First-principles data

Compound, Space group, Case, Method, Remark, Result, experimental value
TiZrHfN₃, #156, "nitrogen-site fluorine (next to 3 Hf and 3 Zr), 1 in every 12 substituted", r²SCAN, doubtful: it includes the strain energy of another functional's geometry, substitution energy 1.13 eV, -
AlB₂N₃(100) surface, #119, 4.1 Å thick layer, PBEsol+D3, doubtful: it includes the strain energy of another functional's geometry, surface energy σ 3.20 J/m², -
ordered Sn₀.₅Ge₀.₅O, -, sheet, HSE, -, EA 2.59 eV, -
wurtzite CdO(11-20) surface, #186, 7.3 Å thick layer, HSEsol, -, computed energy band gap 1.87 eV, bulk CdO (Fm-3m): optical gap = 2.3 eV
eta2-CuAl, -, -, GGA-PBE, -, minimum nearest-neighbour distance 2.407 Å, -
CuCo(100) surface, #12, 8.2 Å thick layer, GGA-PBE, -, D(E) averaged from about 0.2 eV below to about 0.2 eV above E_F 0.954 states/eV per atom; spin polarization near the Fermi level -59.80 %; largest on-site spin moment 1.709 μ_B, -
BiIn(100) surface, #129, 14.7 Å thick layer, LDA, doubtful, D(E) averaged from about 0.2 eV below to about 0.2 eV above E_F 0.519 states/eV per atom, -
NiCoSi₄, #74, "neutral cobalt-on-nickel antisite (site 1 of 2), 24-atom supercell", r²SCAN, -, D(E) averaged from about 0.4 eV below to about 0.4 eV above E_F 0.215 states/eV per atom, -
ZrHfGe₂O₈, #82, -, HSE06@PBE, -, computed largest eigenvalue gap in the neighborhood of the Fermi level 6.152 eV; computed HOMO-LUMO gap 6.152 eV, -
GeSb₂Te₄, #160, -, r2SCAN+rVV10, -, volume per atom 31.2 A^3/atom, -
delta-GaSe, #186, "sheet, 2L", HSE06@PBE, -, computed E_g^dir 2.250 eV, "GaSe (P63mc): band gap = 3.5 eV (film, 1 layer, 77 K, scanning tunnelling spectroscopy)"
wurtzite InN, #186, "neutral nitrogen vacancy defect, biaxially strained by -1.5% in the (0001) plane, cell of 36 atoms", GGA-PBEsol, -, average outward breathing displacement of the defect's nearest neighbours -0.069 Å; displacement d_max of the most displaced host atom 0.082 Å, -